Calculated properties

MACE-MPA-0 (machine-learned potential) predicts that TiSn2SiO8 [Cmm2] has a bulk elastic modulus of 200 GPa.
CHGNet 0.3.0 (machine-learned potential) gives MgZnO2 [R-3m] ((0001)-plane biaxial strain: +1.2%) a cell volume per atom of 10.0 Å³ per atom.
DFT-PBE predicts that Co3HgC [Pm-3m] (remark: without LO-TO splitting) has a highest optical phonon frequency at Γ of 484 cm-1.
Experiment gives Th2Pd (I4/mcm) a band gap of 0 eV (C16, a metal, no gap). DFT (LDA) predicts that Th2Pd [I4/mcm] has a calculated band gap of 0.00 eV.
PET-OMat-S (machine-learned potential) gives Ru4Ge3Si [R3] a lowest Γ-point phonon frequency excluding acoustic modes (imaginary reported as negative) of 114.1 cm-1.
PBE+U+D3(BJ) gives Na2CuSi2O6 [P21/c] (same cell size and shape as Na2CuC2O6) a largest on-site spin moment of 0.637 μB.
DFT-PBEsol gives TlAg2I3 [Cmcm] a cell volume per atom of 34.8 Å³ per atom.
DFT (LDA) gives PbSnSe2 [P4/mmm] a calculated band gap of 0.00 eV.
SevenNet-0 (machine-learned potential) predicts that Hg3SSeTe [P3m1] (same cell size and shape as Cd3SSeTe) has a bulk elastic modulus of 45 GPa.
DFT-r2SCAN gives Ca2CoV2O8 [Cmce] a largest on-site spin moment of 2.670 μB.
In the lab, CsMnBi (P4/nmm) shows an ordered moment of 4.33 μB (for Mn, at 8.5 K, by neutron diffraction, on a powder). LAK gives CsMnBi [P4/nmm] a largest on-site spin moment of 4.374 μB.
DFT-r2SCAN gives ZrMo3N4 [P-3m1] (+3.38% shear, axes [1-100] and [0001]) a mean nearest-neighbor separation of 2.158 Å, a shortest Mo–X distance (X in the first shell) of 2.143 Å and a first-shell Mo bond distance (max.) of 2.237 Å.
MEAM (force field) predicts that NiCu4 [C2/m] ((100)-plane biaxial strain: +0.5%) has an E(ε) − E(0) of 0.428 meV per atom and a mean in-plane stress σ_∥ (positive = tensile) of 1.189 GPa.
DFT-PBE predicts that Rb2CO3 [P63/mcm] has a harmonic mean of the directional hole effective masses of 2.886 m0.
PET-OMat-S (machine-learned potential) gives hcp Y [P63/mmc] (under uniaxial strain of -1.5% in the [11-20] direction) an E(ε) − E(0) of 0.981 meV per atom and a uniaxial stress (tension positive) of -0.661 GPa.
MACE-MPA-0 (machine-learned potential) gives Cd2SeTe [P4/mmm] a cell volume per atom of 26.4 Å³ per atom.
rev-vdW-DF2 predicts that ReTe2 [R3m] (at 1.5 GPa) has a ΔV/V of -3.638 %.
Measurements on CsCrI3 (P63/mmc) find a = 8.107, c = 6.917 Å (α, single crystal, X-ray diffraction). DFT-PBEsol gives CsCrI3 [P63/mmc] a density of 5.088 g/cc, a mean nearest-neighbor separation of 3.053 Å, a lattice parameter a of 7.975 Å, a cell parameter along the c axis of 6.703 Å and a mean first-shell distance ⟨R⟩ for the I site of 2.819 Å.
DFT-PBE predicts that Cd3SSe2 [P-3m1] (at 3 GPa) has a cell volume per atom of 21.8 Å³ per atom.
DFT-r2SCAN gives La2ScAlO6 [I4/m] (+3% equibiaxial strain in (001), other strain components zero) a calculated direct band gap of 4.159 eV.
DFT-PBEsol gives Mg5S4Se [R3m] a formation energy of -1.37 eV atom⁻¹.
DFT-PBEsol gives TlAlAs2 [P4/mmm] a formation energy of 0.05 eV atom⁻¹.
DFT-PBEsol predicts that Ru2Au2CdGe [P-6m2] (remark: doubtful) has a DOS near E_F (about ±0.2 eV) of 0.599 states/eV per atom.
DFT-r2SCAN gives SnZnO2 [P-4m2] a DOS near E_F (about ±0.2 eV) of 0.058 states/eV per atom.